With HSEsol, we obtain for A15 vanadium-gallium an E$_{form}$ of -0.41 eV atom⁻¹.

Calculations on cesium silver bismuth bromide (Fm$\bar{3}$m) with rVV10 yield an E$_{form}$ of -1.15 eV atom⁻¹.

With PBE+D3, we obtain for CsBi$_{3}$Se$_{5}$ (Pnma) an E$_{form}$ of -0.60 eV atom⁻¹.

With PBE+U, we obtain for CoGa2O4 (Imma) an E$_{form}$ of -1.89 eV atom⁻¹.

With PBEsol, we obtain for Na$_{2}$Be$_{4}$(B$_{2}$O$_{5}$)(BO$_{3}$)$_{2}$ (P1) an E$_{form}$ of -2.55 eV atom⁻¹.

With r2SCAN, we obtain for iridium trisilicide (P6$_{3}$mc) an E$_{form}$ of 0.09 eV atom⁻¹.

With LDA, we obtain for vacancy-ordered double perovskite rubidium hexabromotellurate (Fm$\bar{3}$m) an E$_{form}$ of -1.05 eV atom⁻¹.

Calculations on α-alane (AlH$_{3}$) with OFR2 yield an E$_{form}$ of -0.06 eV atom⁻¹. Experimentally, it has a formation enthalpy of -2.7 kcal/mol (298 K).

Calculations on A15 Zr$_{3}$Au with PET-OMATPES (a learned potential that was trained on r2SCAN), at its own relaxed structure and not DFT's yield an E$_{form}$ of -0.39 eV atom⁻¹.

With HSE06, we obtain for C15 ScIr2 (Fd-3m) an E$_{form}$ of -0.83 eV atom⁻¹. Experimentally, it has a formation enthalpy of -199 kJ/mol, or -0.687 eV per atom (by direct synthesis calorimetry).

With RPBE, we obtain for antifluorite K2Se (Fm-3m) an E$_{form}$ of -1.07 eV atom⁻¹. As measured, K2Se (Fm-3m) has a formation enthalpy of -395 kJ/mol, or -1.36 eV/atom (298 K).

With SCAN, we obtain for alpha-V2O5 (Pmmn) an E$_{form}$ of -2.50 eV atom⁻¹. When V2O5 (Pmmn) is measured, the formation enthalpy is -1551 kJ/mol (powder, 298 K, standard enthalpy quoted from the CRC Handbook).

With optB86b-vdW, we obtain for Zr$_{2}$Co (I4/mcm) an E$_{form}$ of -0.29 eV atom⁻¹. As measured, Zr2Co (I4/mcm) has a formation enthalpy of -79.19 kJ/mol (298 K, direct synthesis calorimetry).

With optB86b-vdW, we obtain for indium hydroxide (R$\bar{3}$) an E$_{form}$ of -1.31 eV atom⁻¹. When In(OH)3 (Im-3) is measured, the formation enthalpy is -895 kJ/mol (298 K).

Calculations on Cr$_{3}$Ir (Pm$\bar{3}$n) with r2SCAN yield an E$_{form}$ of -0.04 eV atom⁻¹.

With BLYP, we obtain for molybdenum diiodide (Cmce) (remark: it relaxed far from the starting structure) an E$_{form}$ of -0.39 eV atom⁻¹. In the lab, MoI2 (Cmce) shows a formation enthalpy of -105 kJ/mol.

With optB88-vdW, we obtain for ferroelectric lithium tantalate (R3c) an E$_{form}$ of -2.97 eV atom⁻¹. In experiments on it, the formation enthalpy is -1416 kJ/mol (rhombohedral, powder, 298 K, oxide melt solution calorimetry with thermochemical cycle).

Calculations on orthorhombic zinc silicon nitride (Pna2$_{1}$) with HSE06+D3 yield an E$_{form}$ of -0.98 eV atom⁻¹.

With vdW-DF3-opt2, we obtain for GdScS3 (Pnma) an E$_{form}$ of -2.15 eV atom⁻¹.

With vdW-DF2, we obtain for KIn(TeO$_{3}$)$_{2}$ (Pnma) an E$_{form}$ of -1.50 eV atom⁻¹.

Calculations on rocksalt gadolinium nitride with r2SCAN yield an E$_{form}$ of -1.78 eV atom⁻¹. Experimentally, it has a formation enthalpy of -331 kJ/mol (rock salt).

Calculations on CsHoZnTe$_{3}$ (Cmcm) with HSE06, corrected for spin-orbit coupling yield an E$_{form}$ of -1.28 eV atom⁻¹.

Calculations on neodymium(III) telluride (Pnma) with optB86b-vdW yield an E$_{form}$ of -1.50 eV atom⁻¹. When Nd2Te3 (phase not stated) is measured, the formation enthalpy is -190 kcal/mol (298 K).

With vdW-DF-cx, we obtain for Er3Al5O12 (Ia-3d) an E$_{form}$ of -3.44 eV atom⁻¹.